Ba2PSbO6 in Fm-3m was studied in HSE06@PBE, where its calculated lowest direct band-gap energy E_dir equals 4.272 eV.
Li8HfO6 in R-3 (+1.6% biaxial strain in the (0001) plane, other dimensions held) was studied in DFT-PBEsol, where its calculated lowest direct band-gap energy E_dir equals 5.389 eV.
Ba2TiSnO6 in P4/mmm (+1.2% uniaxial strain along [001]) was studied in DFT-PBEsol, where its calculated lowest direct band-gap energy E_dir equals 2.834 eV.
ordered AlP0.75As0.25 in Pm (biaxial ε∥ = -1.5%, (100) plane) was studied in HSE06@PBE, where its calculated lowest direct band-gap energy E_dir equals 2.110 eV.
InBN2 in R3m (pressure: 2 GPa) was studied in HSE06@PBE, where its calculated lowest direct band-gap energy E_dir equals 1.831 eV.
Within HSE06@PBE, Ta2LiCsO6 in Fm-3m (pressure: 2.5 GPa) is found to have a calculated lowest direct band-gap energy E_dir of 3.911 eV.
Zn2PbPAs in P4mm was studied in LAK, where its calculated lowest direct band-gap energy E_dir equals 1.090 eV.
Al3GaPAs3 in Cm (uniaxial [010] strain of +1.6%) was studied in DFT-PBE, where its calculated lowest direct band-gap energy E_dir equals 1.298 eV.
Within GW (G0W0@PBEsol), ilmenite-type SnMgO3 in R-3 is found to have a calculated lowest direct band-gap energy E_dir of 5.071 eV.
Within hybrid DFT (HSE06), Y3InN4 in R-3m is found to have a calculated lowest direct band-gap energy E_dir of 2.536 eV.
In experiments on Ta2O5 (Amm2), the band gap is 4.0 eV (powder, diffuse reflectance). Within PBE0@PBE, Ta2O5 in Pmm2 is found to have a calculated lowest direct band-gap energy E_dir of 5.097 eV.
Experimentally, SiO2 (P42/mnm) has an optical gap of 8.75 eV (single crystal, 290 K, optical absorption threshold). Within DFT (r2SCAN), high quartz (SiO2) is found to have a calculated lowest direct band-gap energy E_dir of 6.492 eV.
Within LAK, ZrHfBa2O6 in Fm-3m (pressure: 3 GPa) is found to have a calculated lowest direct band-gap energy E_dir of 4.077 eV.
Within DFT-PBE, WMoO6 in P21/m is found to have a calculated lowest direct band-gap energy E_dir of 1.973 eV.
Within PBE0, an atomically thin sheet of Ga6Te3Se2S (+6% uniaxial strain along the shortest lattice vector) is found to have a calculated lowest direct band-gap energy E_dir of 2.161 eV.
Within PBE0, MgZnSc4O8 in F-43m (+1.2% uniaxial strain along [001]) is found to have a calculated lowest direct band-gap energy E_dir of 6.087 eV.